With r²SCAN, we obtain for trigonal Li13Al5 (P-3m1, No. 164) a volume of 16.9 Å³/atom.
With GGA-PBEsol, we obtain for orthorhombic Ti2Nb2CN3 (Pmmm, No. 47) ([010] axis strained uniaxially by +0.5%) a volume of 10.1 Å³/atom.
With optB88-vdW, we obtain for monoclinic InTaAs2Cl2 (Pm, No. 6) (biaxial ε∥ = +1.6%, (001) plane) a volume of 27.0 Å³/atom.
With GGA-PBEsol, we obtain for tetragonal Na3Zr3In2C2 (P-4m2, No. 115) a volume of 19.5 Å³/atom.
With GGA-PBE, we obtain for HfCoGa5 (P4/mmm) a volume of 16.3 Å³/atom.
Calculations on SrNi2As2 (I4/mmm) (+2% biaxial strain in the (001) plane) with GGA-PBE yield a volume of 18.4 Å³/atom.
Calculations on orthorhombic Ta2ZrTiO8 (Pmm2, No. 25) with GGA-PBEsol yield a volume of 10.4 Å³/atom.
With GGA-PBE, we obtain for tetragonal Mn3S2Se (I-4m2, No. 119) (ferromagnetic (100) sheets with alternating magnetization) a volume of 21.7 Å³/atom.
Calculations on cubic YHg (Pm-3m, No. 221) with MACE-MPA-0 (machine-learned potential) yield a volume of 25.9 Å³/atom. As measured, it has a volume of 24.92 Å³/atom (diffraction).
With GGA-PBE, we obtain for tetragonal Ca2ScTaO6 (I4/m, No. 87) a volume of 12.6 Å³/atom.
Calculations on TiTaNbCo9 (Amm2) (-4.5% uniaxial strain along [001]) with PET-OMat-S (machine-learned potential) yield a volume of 11.6 Å³/atom.
Calculations on rhombohedral InGa4AlP6 (R3, No. 146) with r2SCAN+D4 yield a volume of 20.9 Å³/atom.
Calculations on orthorhombic stannic oxide (C222_1, No. 20) with GGA-PBE yield a volume of 23.5 Å³/atom. When SnO2 (P42/mnm) is measured, the volume is 11.91 Å³/atom (diffraction).
Calculations on monoclinic Y2ScAlN4 (P2/m, No. 10) (P = 4 GPa) with GGA-PBEsol yield a volume of 11.8 Å³/atom.
With r²SCAN, we obtain for cubic zirconium(IV) sulfide (Fm-3m, No. 225) a volume of 20.4 Å³/atom.
With AM05, we obtain for orthorhombic BaSrBi (Imm2, No. 44) (biaxial ε∥ = -2.4%, (100) plane) a volume of 39.7 Å³/atom.
With MACE-MPA-0 (machine-learned potential), we obtain for tetragonal CsNdTi2O6 (P4/mmm, No. 123) a volume of 12.7 Å³/atom.
Calculations on cubic Ba2PSbS6 (Fm-3m, No. 225) with LDA yield a volume of 22.3 Å³/atom.
Calculations on orthorhombic WMoN2 (Imm2, No. 44) with PET-OMat-S (machine-learned potential) yield a volume of 10.3 Å³/atom.
Calculations on hexagonal CoFe (P-6m2, No. 187) with WC (remark: doubtful: a missing or small moment may come from starting with too little spin, or none) yield a volume of 9.9 Å³/atom. In experiments on CoFe (Pm-3m), the volume is 11.66 Å³/atom (diffraction).
Calculations on orthorhombic ZrTa7Si8 (Pmmm, No. 47) with GGA-PBEsol yield a volume of 15.7 Å³/atom.
Calculations on ε-indium(II) selenide (P-6m2, No. 187) (biaxial ε∥ = +1.5%, (0001) plane) with PET-OMAD-S+D3(BJ) (machine-learned potential) yield a volume of 27.9 Å³/atom.
With SevenNet-l3i5 (machine-learned potential), we obtain for MgCd2ZnO4 (P3m1) (+2.4% biaxial strain in the (10-10) plane) a volume of 14.9 Å³/atom.
Calculations on orthorhombic Ag2CuSn (Pmm2, No. 25) ([010] axis strained uniaxially by +2%) with SevenNet-l3i5 (machine-learned potential) yield a volume of 18.0 Å³/atom.
With GGA-PBEsol, we obtain for trigonal In2GaSb3 (P3m1, No. 156) ([0001] axis strained uniaxially by -1%) a volume of 32.5 Å³/atom.
With r²SCAN, we obtain for ZrMo3C2N2 (P-3m1) a volume of 11.0 Å³/atom.
Calculations on B2 AuZn with PET-OMAD-S (machine-learned potential) yield a volume of 15.3 Å³/atom. In the lab, it shows a volume of 15.58 Å³/atom (diffraction).
With r2SCAN+D3(BJ), we obtain for hcp thallium metal a volume of 29.1 Å³/atom. When it is measured, the volume is 28.57 Å³/atom (297 K, diffraction).
Calculations on rhombohedral cadmium metastannate with MACE-MPA-0+D3(BJ) (machine-learned potential) yield a volume of 13.2 Å³/atom.
With SevenNet-l3i5 (machine-learned potential), we obtain for monoclinic Ni3Bi4 (C2/m, No. 12) (biaxial ε∥ = +3%, (001) plane) a volume of 21.6 Å³/atom.
With AM05, we obtain for NbAl5 (P6322) (-0.8% uniaxial strain along [0001]) a volume of 15.9 Å³/atom.
With GGA-PBE, we obtain for orthorhombic TiRuIr2O8 (Pmmm, No. 47) (biaxial ε∥ = +1%, (001) plane) a volume of 11.0 Å³/atom.